LiCuMgCl4 in Imma
functional: r²SCAN+rVV10
V/N: 19 Å3/atom

GeO39Sr13Ti12 in R-3
functional: r2SCAN
V/N: 12 Å3/atom

La8In2N5 in Cmmm
functional: PBE
V/N: 23 Å3/atom

BaCu5La4O13 in P4/m
functional: r2SCAN
V/N: 12 Å3/atom

OTh in Fm-3m
functional: PBE
V/N: 17 Å3/atom

α-GeTe
functional: r²SCAN+rVV10
V/N: 27 Å3/atom
measured: GeTe (Fm-3m): volume = 26.81 Å³/atom (diffraction)

Cd2H16Li10Mg in R-3m
functional: r2SCAN
V/N: 9 Å3/atom

BrCl4Cr2F in P1
functional: r²SCAN+rVV10
V/N: 22 Å3/atom

B4IrOs3 in Pmm2
functional: r2SCAN
V/N: 10 Å3/atom

Na3O4Ta in C2/c
functional: r²SCAN+rVV10
V/N: 12 Å3/atom

ilmenite-type Cl3MgNa
functional: r2SCAN
V/N: 23 Å3/atom

As6Co4K3W2 in C2/m
functional: r2SCAN
V/N: 21 Å3/atom